Cu2AsCl in P3m1, no. 156 by PBE+D3(BJ) → volume 18.2 Å³ per atom
InGaAsN in P3m1, no. 156 by LDA → volume 18.1 Å³ per atom
hcp rhodium in P6_3/mmc, no. 194, at 4.5 gigapascals by rSCAN → volume 13.7 Å³ per atom [experiment: Rh (Fm-3m) at ambient pressure: volume = 13.75 Å³/atom (diffraction)]
SnGeO4 in P2_1/c, no. 14, (100) in-plane biaxial strain of -1.5% by PET-OMat-S (machine-learned potential) → volume 10.9 Å³ per atom